Formula  Space group  System  Method  Volume [Å³/atom]  expt.
PdIn  Pm-3m  -  LAK  18.8  -
AuPb  P21/m  -  DFT (PBEsol)  23.5  -
Ca4Cu8SnGeAs6  I-42m  -  PET-OMAD-S (machine-learned potential)  17.5  -
ScCrW4  Cm  at 6 gigapascals  r2SCAN+rVV10  15.3  -
Sc5Sb4Se  Immm  -  DFT (r2SCAN)  24.6  -
theta-Al2Cu  I4/mcm  -0.75% uniaxial strain along [100]  hybrid DFT (HSE06)  14.7  unstrained Al2Cu (I4/mcm): volume = 14.96 Å³/atom (diffraction)
SrO3  P-421m  -  DFT (PBEsol)  12.2  -
MgTaRh2  Fm-3m  -  DFT (r2SCAN)  15.3  -
In4AlP4As  R3m  biaxially strained by -1% in the (11-20) plane  hybrid DFT (HSE06)  24.8  -
Fe4CoNi2  Fmm2  biaxially strained by +3% in the (001) plane  DFT (r2SCAN)  11.7  -
pyrite iridium dioxide  -  -  TM  9.8  IrO2 (P42/mnm): volume = 10.68 Å³/atom (diffraction)
PuGa3  Pm-3m  -  DFT (LDA)  17.8  -
NbCo6Ag5  Cmmm  -  DFT (PBEsol)  13.5  -
Pt2Ni3IrAl6  Amm2  -  DFT (PBEsol)  12.9  -
Cu2O (dicopper oxide)  P42/mnm  -  MACE-MPA-0 (machine-learned potential)  11.5  Cu2O (Pn-3m): volume = 12.97 Å³/atom (diffraction)
Hf3Sn2  P4/mbm  -  optB86b-vdW  21.8  -